- Ta2WV2C5 (P3m1): r2SCAN average volume per atom 10.4 Å^3/atom
- Mg4Bi2AsPO12 (No. 38), under an applied pressure of 1.5 GPa: PBEsol (remark: without LO-TO splitting) highest-frequency Γ mode without LO–TO splitting 1096 cm-1
- In2Ga4AsP3BiSb (No. 5): optB86b-vdW (remark: doubtful: it includes the strain energy of another functional's geometry) enthalpy of mixing ΔH_mix from the C2 end members In2Ga4AsP3Sb2 and In2Ga4AsP3Bi2 2.381 meV/atom
- TaTe4 (P4/mcc), +1.6% uniaxial strain along [001]: PBEsol calculated band-gap energy 0.00 eV [observed: unstrained TaTe4 (P4/mcc): band gap 0 eV (metallic, no gap)]
- NbAuAl2 (P4/mmm), +1% biaxial strain in the (100) plane: r2SCAN lattice constant c 3.795 Å, density ρ 8.775 g/cm³, average nearest-neighbor distance 2.794 Å, shortest Al–X distance (X in the first shell) 2.794 Å, largest Al–ligand distance in the first coordination shell 2.928 Å, out-of-plane strain ε_⊥ for the (100) orientation -0.930 %
- YFeB2O6 (R-3): mTASK (remark: not the ground state) net magnetic moment μ 0.50 μB/atom
- Al4PAs2Sb (No. 25): GFN1-xTB (tight binding) average volume per atom 22.3 Å^3/atom
- Te2SeSO8 (No. 8), biaxially strained by +1% in the (010) plane: PBEsol average volume per atom 15.5 Å^3/atom
- Ca3CoO6 (No. 12): HSE06 formation energy -1.85 eV atom⁻¹
- CsCl-type MnPd, +2.4% biaxial strain parallel to (001), zero out-of-plane strain: PBEsol (remark: not the ground state; doubtful) mean Fermi speed 5.123 10⁵ m/s, strain energy 13.15 meV/atom
- Li (Im-3m), +2.4% uniaxial strain along [001]: rev-vdW-DF2 average volume per atom 20.1 Å^3/atom [observed: unstrained Li (Im-3m): volume 21.05 Å³/atom (20 K, diffraction)]
- NaLi2PBr6 (No. 148): r²SCAN+D3(BJ)-ATM lowest ω_opt(Γ) (< 0 if imaginary) 67.65 cm-1, mean clamped-ion dielectric constant 4.025, long-wavelength index of refraction (isotropic average) 2.006, extraordinary minus ordinary refractive index -0.193